Within TASK, CaLaTi2O5N [Pc] is found to have a theoretical excess of the least direct gap over the band gap in TASK of 0.00 eV. Within HSE06, of the electrons alone, at long wavelengths, LaNb3O6 [P6322] is found to have a birefringence of 1.051 and a refractive index of 2.811. ordered InAs0.2P0.8 [I-4] (temperature: 300) was studied in Boltzmann equation in r2SCAN+rVV10, where its mean lattice thermal conductivity in r2SCAN with dispersion forces at 300 K equals 39.1 W/(m K), its lattice thermal conductivity in its worst direction at 300 K by the Boltzmann equation in r2SCAN equals 36.51 W/(m K), its ratio of the best direction's lattice thermal conductivity to the worst's at 300 K by the Boltzmann equation in r2SCAN equals 1.11, its mean width of the phonons, as a share of their frequency, at 300 K by the Boltzmann equation in r2SCAN equals 0.58 % and its share of the lattice thermal conductivity that is tunnelling between modes at 300 K by the Boltzmann equation in r2SCAN equals 0.28 %. MgRhB [Pnma] was studied in DFT (r2SCAN), where its density equals 6.22 g/cm³, its energy above competing phases equals 120 meV/atom, its cohesive energy equals 4.83 eV/atom and its states at Fermi level equals 0.26 per eV per atom. LiZr2Ge2 [P4/mbm] (spin-orbit: if heavy) was studied in DFT (r2SCAN), where its phonon-limited resistivity at 300 K along the best direction equals 38.59 μΩ cm, its ratio of the highest to the lowest resistivity by direction equals 2.25, its phonon-limited resistivity at 77 K by Ziman's formula in r2SCAN, with any correction for spin-orbit coupling equals 9.91 μΩ cm, its rise of the phonon-limited resistivity with temperature at 300 K in r2SCAN, with any correction for spin-orbit coupling equals 0.361 % per K, its Drude lifetime of the electrons at 300 K in r2SCAN, with any correction for spin-orbit coupling equals 11.7 fs and its plasma energy in r2SCAN, with any correction for spin-orbit coupling equals 2.61 eV. Within r2SCAN+U, Ag2NiMnO4 [P2/m] is found to have a theoretical band gap of 0.6 eV. ZnWMoO6 [P42nm] was studied in hybrid DFT (HSE06), where its theoretical band gap equals 1.8 eV. Ca6Ti3Ta5N14 [P-3m1] was studied in DFT (r2SCAN), where its volume equals 12 Å³/atom. Within r2SCAN+D4, TiSe2 [P63/mmc] is found to have a volume of 23 Å³/atom. When TiSe2 (P-3m1) is measured, the volume is 21.60 Å³/atom (diffraction). Within r2SCAN+D4, La2Al2TeSe5 [Amm2] is found to have a lowest optical vibration of 50 cm⁻¹, a highest vibration at Γ, with the longitudinal shift of 352 cm⁻¹, a total width of the hyperbolic ranges of 197 cm⁻¹ and a lowest polar vibration of 50 cm⁻¹. TiGe2 [Cmcm] (spin-orbit: if heavy) was studied in r2SCAN with the coupling to phonons, where its Sommerfeld coefficient γ in r2SCAN, with any correction for spin-orbit coupling equals 2.38 mJ/(mol K²). Within DFT (r2SCAN), Sr(N3)F(10-10) surface [P-6m2] is found to have a surface energy of 0.3 J/m2. Within Boltzmann equation in r2SCAN+rVV10, ordered Mg0.5Zn0.5Se [R3m] (temperature: 300) is found to have a mean lattice thermal conductivity in r2SCAN with dispersion forces at 300 K of 13.7 W/(m K), a lattice thermal conductivity in its worst direction at 300 K by the Boltzmann equation in r2SCAN of 12.49 W/(m K), a ratio of the best direction's lattice thermal conductivity to the worst's at 300 K by the Boltzmann equation in r2SCAN of 1.14, a mean width of the phonons, as a share of their frequency, at 300 K by the Boltzmann equation in r2SCAN of 0.77 % and a share of the lattice thermal conductivity that is tunnelling between modes at 300 K by the Boltzmann equation in r2SCAN of 0.53 %. Within r2SCAN+rVV10, KNdTi2O6(100) surface [Fm-3m] (remark: perhaps lowered by a distortion) is found to have a surface energy of 1.3 J/m2. Within hybrid DFT (HSE06), Ba4P6N12S [I-43m] is found to have a theoretical least direct gap of 4.75 eV. Within DFT (r2SCAN), AgCd2Te2I [Cmc21] is found to have a bulk modulus of 35 GPa. WRe3 [P63/mmc] was studied in DFT (r2SCAN), where its magnetic moment equals 0.0 μB/atom. Within DFT (r2SCAN), KNaAl2Te4 [P4/mcc] is found to have a formation energy of -0.9 eV/atom. Mg2CdZnSe4 [I-42m] was studied in r2SCAN+rVV10, where its density equals 4.39 g/cm³, its energy above competing phases equals 20 meV/atom and its cohesive energy equals 3.29 eV/atom. SrCoRhO4 [Pnma] was studied in hybrid DFT (HSE06), where its theoretical least direct gap equals 2.71 eV. Within DFT (r2SCAN), IrBO3 [P63/m] is found to have a lattice thermal conductivity in its best direction at 300 K by the Boltzmann equation in r2SCAN of 71.46 W/(m K). YSi3(001) surface [I4/mmm] was studied in DFT (r2SCAN), where its surface energy equals 1.1 J/m2. Cu2O [Pn-3m] (temperature: 300) was studied in Boltzmann equation in PET-MAD, on a structure that the potential relaxed and DFT didn't, where its mean lattice thermal conductivity at 300 K by the Boltzmann equation in a learned potential equals 4.23 W/(m K), its lattice thermal conductivity in its best direction at 300 K by the Boltzmann equation in a learned potential equals 4.23 W/(m K), its lattice thermal conductivity in its worst direction at 300 K by the Boltzmann equation in a learned potential equals 4.23 W/(m K), its ratio of the best direction's lattice thermal conductivity to the worst's at 300 K by the Boltzmann equation in a learned potential equals 1.00, its mean lattice thermal conductivity with one isotope of each element at 300 K by the Boltzmann equation in a learned potential equals 4.28 W/(m K) and its mean width of the phonons, as a share of their frequency, at 300 K by the Boltzmann equation in a learned potential equals 4.20 %. Measurements on it find a thermal conductivity of 0.0558 W/(cm K) (299.6 K, 99.96% pure, large single crystal). BaBiO2I [I41/amd] was studied in HSE06+D3, where its magnetic moment equals 0.0 μB/atom. Within HSE06+D3, BeB2CN4 [Pmmn] is found to have a lattice thermal conductivity along a at 300 K by the Boltzmann equation in HSE06 of 105.62 W/(m K), a lattice thermal conductivity along b at 300 K by the Boltzmann equation in HSE06 of 3.89 W/(m K), a lattice thermal conductivity along c at 300 K by the Boltzmann equation in HSE06 of 108.59 W/(m K), a share of the heat-carrying phonons' scattering that is by four-phonon collisions at 300 K by the Boltzmann equation in HSE06 of 8.8 %, a lattice thermal conductivity in its best direction at 300 K by the Boltzmann equation in HSE06 of 108.59 W/(m K) and a free path beyond which half of the heat is carried at 300 K by the Boltzmann equation in HSE06 of 38.5 nm. Co3Cu [Pm-3m] was studied in DFT (r2SCAN), where its shear modulus equals 86 GPa and its Young's modulus equals 225 GPa. ZrI2 [P63/mmc] was studied in HSE06+D3, where its theoretical band gap equals 0.7 eV. In experiments on ZrI2 (α (β-MoTe2 type), P21/m), the band gap is 0.1 eV (approximate, electrical). Within r2SCAN+rVV10, LiGa2SnSb [R3m] is found to have a formation energy of -0.3 eV/atom. Zr2VCo [Pnma] (double counting: fixed, bands: r2scan, kelvin: 600) was studied in r2SCAN+DMFT at 600 K with a fixed double counting (remark: with mostly assumed scattering), where its paramagnet's electronic thermal conductivity at 600 K by DMFT equals 16.7 W/(m K). Ir6Ga2B [I4/m] was studied in Meep, on r2SCAN+rVV10, where its contrast of the mask's dense lines equals 95.4 % and its mask's difference in best focus between two pitches equals 6.2 nm. Within DFT (r2SCAN), GaNbO4 [C2/m] is found to have a magnetic moment of 0.0 μB/atom. Cu3TeSe2(031) surface [Imm2] was studied in DFT (PBEsol) (remark: perhaps lowered by a distortion), where its surface energy equals 0.3 J/m2.